According to HSE06, TaSCl3 (P2/c) has a theoretical E_gap of 2.0 eV. At the r2SCAN level, K₂SrIn₇ (#63) shows a theoretical E_gap of 0.0 eV. Measurements on SnBr2 (Pnma) find a band gap of 3.4 eV (powder, 300 K, diffuse reflectance). According to HSE06, stannous bromide (#12) has a theoretical E_gap of 2.5 eV. According to r2SCAN+U, RbFeF3 (P4/mmm) has a theoretical E_gap of 3.5 eV. According to HSE06, TiRhAs (#62) has a theoretical E_gap of 0.0 eV. According to HSE06, SiH₃(OH) (#9) has a theoretical E_gap of 6.8 eV. According to HSE06, Ce₃ZrO₈ (#123) has a theoretical E_gap of 3.5 eV. According to r2SCAN+rVV10, CaZn2P2 (P-3m1) has a theoretical E_gap of 1.1 eV. According to HSE06, AgBiO₂ (#12) has a theoretical E_gap of 2.5 eV. At the HSE06 level, Cs₂CrMoS₄ (#5) shows a theoretical E_gap of 1.1 eV. At the r2SCAN+rVV10 level, Cs₂NaUBr₆ (#225) shows a theoretical E_gap of 1.7 eV. According to HSE06, LiMgPdSb (#216) has a theoretical E_gap of 0.0 eV. At the PBE level, LuIrIn₅ (#123) shows a theoretical E_gap of 0.0 eV. At the HSE06 level, BaCoN (P63/mmc) shows a theoretical E_gap of 2.0 eV. At the r2SCAN+rVV10 level, Ge3As2Te3 (Cm) shows a theoretical E_gap of 0.0 eV. When BaAg2GeSe4 (I222) is measured, the band gap is 1.57 eV (298 K, diffuse reflectance). At the HSE06 level, BaAg₂GeSe₄ (#23) shows a theoretical E_gap of 1.0 eV.